Simulation summary

When Rb2Pd3Se4 (Fddd) is calculated with r2SCAN+rVV10, the volume is 26 Å³ per atom. We ran r2SCAN+rVV10 on trigonal AgInZrBr6 (P-31c) and found that its volume is 33 Å³ per atom. When orthorhombic K2Ni3Se4 (Fmmm) is calculated with r²SCAN, the volume is 23 Å³ per atom. When rhombohedral Nb3WTe7Se (R3m) is calculated with r2SCAN+rVV10, the volume is 26 Å³ per atom. We ran r2SCAN+U on orthorhombic MnRhO4 (Cmmm) and found that its volume is 10 Å³ per atom. We ran r2SCAN+rVV10 on RbSnSbI6 (P312) and found that its volume is 46 Å³ per atom. We ran r²SCAN on cubic OsCd2H6 (Fm-3m) and found that its volume is 9 Å³ per atom. When monoclinic Na2PoO2(OH)4 (C2/c) is calculated with r2SCAN+rVV10, the volume is 11 Å³ per atom. We ran r²SCAN on tetragonal WNiRhIr (I-4m2) and found that its volume is 14 Å³ per atom. We ran r2SCAN+rVV10 on trigonal KNpSnCl6 (P-31c) and found that its volume is 32 Å³ per atom. When Y247 (Ba4Y2Cu7O15) is calculated with r²SCAN, the volume is 13 Å³ per atom. We ran r²SCAN on Mn2Au4Zn3 (C2/m) and found that its volume is 16 Å³ per atom. We ran r2SCAN+U on NaCeNiF6 (P-31c) and found that its volume is 14 Å³ per atom. We ran r²SCAN on Sr4CaAu2O8 (I4/mmm) and found that its volume is 15 Å³ per atom. We ran r2SCAN+rVV10 on orthorhombic Ba3LaSe4 (Cmmm) and found that its volume is 34 Å³ per atom. We ran r2SCAN+rVV10 on C8H7KO2Se (P21/c) and found that its volume is 11 Å³ per atom. We ran r2SCAN+U+rVV10 on trigonal Cs3RbMn2Br8 (P-3m1) and found that its volume is 40 Å³ per atom. When Sc8NiGa2 (C2/m) is calculated with r²SCAN, the volume is 21 Å³ per atom. When tetragonal Sr2Au4ZnGe3 (P-4m2) is calculated with r²SCAN, the volume is 21 Å³ per atom. When monoclinic La4PdPtI2 (P2/m) is calculated with r2SCAN+rVV10, the volume is 33 Å³ per atom. We ran r2SCAN+rVV10 on monoclinic Na2Sr3Br8 (C2/m) and found that its volume is 35 Å³ per atom. When orthorhombic Ta4Cr3Fe (Pmmm) is calculated with r²SCAN, the volume is 15 Å³ per atom. We ran r²SCAN on orthorhombic UReB4 (Cmmm) and found that its volume is 10 Å³ per atom. We ran r²SCAN on hexagonal Ta2AlB (P6_3/mmc) and found that its volume is 15 Å³ per atom. When Zr5Ga3S (P63/mcm) is calculated with r²SCAN, the volume is 19 Å³ per atom. We ran r²SCAN on K2Li3F5 (Amm2) and found that its volume is 13 Å³ per atom. When Ni5Al (Cmmm) is calculated with r²SCAN, the volume is 11 Å³ per atom. When tetragonal EuIrAl4Si2 (P4/mmm) is calculated with r²SCAN, the volume is 18 Å³ per atom. Experimentally, EuIrAl4Si2 (P4/mmm) has a volume of 18.18 Å³/atom (295 K, diffraction). We ran r2SCAN+rVV10 on monoclinic Sr(NH3)2Br2 (C2/m) and found that its volume is 17 Å³ per atom. When LiC2O2 (C2/m) is calculated with r²SCAN, the volume is 11 Å³ per atom. When cubic Sc6Al2ON (Fm-3m) is calculated with r²SCAN, the volume is 17 Å³ per atom. When tetragonal PbS (I4/mmm) is calculated with r2SCAN+rVV10, the volume is 28 Å³ per atom. Measurements on PbS (Fm-3m) find a volume of 26.06 Å³/atom (250 K, diffraction).